How well do first-principles methods describe C12H10Cd2N16 (P-1)?

Volume. Calculations give 11.12 Å³/atom with r²SCAN+rVV10. In the lab it is 11.77 Å³/atom (293 K, diffraction).